Formula; Symmetry; Case; experimental value; Theory; Theoretical Eg [eV]
SSeTeZn3; P3m1; under biaxial strain of +1.5% in the (0001) plane; -; GLLB-SC; 0.9
MoSSe; P-6m2; under biaxial strain of -1% in the (0001) plane; MoSSe (P3m1): optical gap 1.68 eV (film, 1 layer, photoluminescence); PBE0; 2.0
LaNdO3; P3m1; -; -; PBEsol0; 5.7
O3PbSn; I4/m; -; O3PbSn (Fd-3m): band gap 2.8 eV (powder, UV-vis diffuse reflectance); GLLB-SC; 2.9
NaScF4; R-3m; -; -; DFT-HSE06; 8.7
Pb3HfTi2O9; P-3m1; -; -; DFT-HSE06; 3.3
BiInN2; P4/mmm; -; -; DFT-PBE; 0.0
Ge3Si3N8; Pm; -1.5% biaxial strain in the (100) plane; -; HSE06@PBE; 5.0
AsMgNa; P4/nmm; -; -; GW (G0W0@PBE); 1.9
TiO2-II; Pbcn; +3% biaxial strain in the (010) plane; TiO2 (Pbcn): band gap 3.18 eV (powder, nanostructure, valence-loss EELS and UV-VIS diffuse reflectance); DFT-HSE06; 3.6
wurtzite OZn; P63mc; ε_[1-100] = +1%, uniaxial; unstrained OZn (P63mc): band gap 3.2 eV (300 K); HSE06@PBE; 2.7
PdS4Zr; P2/m; under biaxial strain of +1.2% in the (100) plane; -; r²SCAN+rVV10; 0.3
AsI3; R-3; at 0.5 GPa; AsI3 (R-3) at ambient pressure: band gap 2.31 eV (90 K, indirect, optical absorption); PBE0; 3.4
CdHg2Te3; C2; -; -; PBE+D4; 0.5
Ag2FNa2P; P4mm; at 10 gigapascals; -; optB88-vdW; 0.0
HfS2; -; freestanding sheet; -; DFT (LDA); 1.0
BaFeO3; Pm-3m; NM calculation; -; DFT-HSE06; 0.0
Li5O5Sb; C2/m; ε_[001] = +1.5%, uniaxial; -; HSE06@PBE; 4.8
H2O2Zn; -; freestanding sheet; -; HSE06@PBE; 4.3
alpha-B; -; -; B (phase not stated): band gap 1.55 eV (298 K); DFT (LDA); 1.6
CdS8Zn7; P3m1; -; -; HSE06@PBE; 2.6
AgLiO6Ta2; Cmmm; -; -; HSE06@PBE; 3.5
Co4GeSi3; P21; uniaxial ε_[001] = +1.5%, ε⊥ = 0; -; DFT (LDA); 0.0
InLiMg6O8; P4/mmm; -; -; HSE06@PBE; 3.9